PbZnS2 in R3m, As substituting for S (3-fold site), 1 in 14 / rev-vdW-DF2 / substitution energy E_sub 2.19 eV
PdAu in R-3m, (11-20) face, 8.5 Å slab / GGA-PBEsol / E_surf 1.66 J m-2
GeSi2C2Sn in P3m1, (11-20) face, 6.9 Å slab / LDA / E_surf 1.16 J m-2
SnSi2 in Imma / GGA-PBE / E_form 0.13 eV per atom
MgLiP in P-62m / RPBE / calculated energy gap 0.38 eV [experimental value: MgLiP (cubic MgAgAs type (C1b, half-Heusler), F-43m): band gap = 2.3 eV (powder, 300 K, UV-Vis diffuse reflectance)]
α-alumina, (0001) face, 8.7 Å slab / r²SCAN / calculated smallest direct gap 5.699 eV [experimental value: bulk Al2O3 (hR10, R-3c): band gap = 8.7 eV (ceramic, >99% purity)]
Co2PAs in Pmn21, (010) face, 5.2 Å slab / GGA-PBE / calculated energy gap 0.00 eV
In4N3Cl3 in Cm / PBE0@PBE / calculated energy gap 0.88 eV
ZrCl3 (zirconium trichloride) in P63/mcm, P_{Cl} center, 1-in-18 replacement / r²SCAN (remark: doubtful) / electronic density of states near the Fermi level (within about 0.4 eV) 0.072 states/eV per atom
alpha-Ti3C2Si, O_{C} center, 1-in-16 replacement / r²SCAN / substitution energy E_sub -3.47 eV
Cr3CuC in Pm-3m / GGA-PBE (remark: doubtful: the average over energy may be far from the value at the Fermi level itself, and can even change the other way) / electronic density of states near the Fermi level (within about 0.4 eV) 1.294 states/eV per atom
SrPd5 in P6/mmm, Ba_{Sr} center, 1-in-6 replacement / r²SCAN / cell length a 5.438 Å / c lattice constant 4.393 Å / doped-site bond distance d_avg, averaged over the 18 nearest neighbours 3.398 Å / ΔV/V (per-atom volumes) 0.657 %
TiGeO4 in Cmmm, (010) face, 9.6 Å slab / GGA-PBE / electron affinity (EA) 6.97 eV
Ti2SnCN2 in P3m1, neutral N vacancy (next to 6 Ti), 24-atom cell, from the pure elements / GGA-PBEsol / energy of formation 3.89 eV
In2Ga2AsSb3 in P1, V_{Ga}^{×} center (next to 4 Sb), 32-atom supercell, referenced to the pure elements / r2SCAN+D4 (remark: doubtful: it includes the strain energy of another functional's geometry) / energy of formation 2.51 eV
Hf2TaC3 in P-3m1, V_{Hf}^{×} center, 24-atom supercell, referenced to the pure elements / AM05 (remark: doubtful: it includes the strain energy of another functional's geometry) / energy of formation 8.28 eV
hexagonal sodium antimonide in P63/mmc, (10-11) face, 8.3 Å slab / HSE / ionization potential 3.09 eV [experimental value: Na3Sb (P63/mmc): ionisation energy = 3.1 eV (film, effective photoemission threshold of photocathode)]
GeAsSe in Pnna, 2D slab, 3-layer slab / PBE+D3(BJ) / ionization potential 5.52 eV
Ag3AsO4 (silver arsenate) in P-43n, O_{i}^{×} center, 32-atom supercell, referenced to the pure elements / GGA-PBEsol / energy of formation 1.23 eV
HfSn2S4Se2 in P3m1, V_{Se}^{×} center (next to 3 Hf), 36-atom supercell, referenced to the pure elements / PBE+D3(BJ) (remark: doubtful) / energy of formation 3.73 eV
rutile tin dioxide in P42/mnm, (100) face, 7.2 Å slab / PW91 / E_surf 1.09 J m-2
InGa3O6 in R3, In_{i}^{×} center, 40-atom supercell, referenced to the pure elements / SevenNet-0 (machine-learned potential) / energy of formation 5.53 eV
zinc-blende GaN in F-43m / PET-OMat-S (machine-learned potential) / mean atomic volume 11.8 Å^3/atom [experimental value: GaN (P63mc): volume = 11.52 Å³/atom (diffraction)]
Cd3Hg3STe5 in Cm, Au substituting for Hg (site 1 of 3), 1 in 9 / LDA / calculated gap between the highest occupied and lowest unoccupied levels 0.000 eV
HfSTe in P-6m2 / PBE+D3(BJ) / electronic density of states near the Fermi level (within about 0.4 eV) 0.559 states/eV per atom
HfSnO4 in Cmmm, under +1.6% of biaxial strain in the (100) plane ({110} on the underlying tetragonal axes) / GGA-PBE / cell length a 6.801 Å / length of lattice vector b 7.008 Å / c lattice constant 3.274 Å
BaSrZrTiO6 in F-43m / WC / average electron effective mass 0.57 m0
CuPt-ordered InGaAs2 in R3m, (11-20) surface, 10.6 Å film / GGA-PBE / electron affinity (EA) 4.18 eV
Fe (iron) in I4/mmm, O_{i}^{×} center, simulation box of 32 atoms / GGA-PBE (remark: doubtful: the result may have an error that comes from the set-up or the analysis) / electronic density of states near the Fermi level (within about 0.4 eV) 1.279 states/eV per atom
L21 NbRu2Al / r²SCAN / cell length a 6.155 Å [experimental value: a = 6.15 Å (295 K, powder X-ray diffraction)]
Cu4OS in P-43m, (110) face, 9.6 Å slab / LAK / electron affinity (EA) 5.00 eV
Ag4SeTe in Pc, (010) face, 8.7 Å slab / PBEsol+D3(BJ) (remark: doubtful: it includes the strain energy of another functional's geometry) / E_surf 0.95 J m-2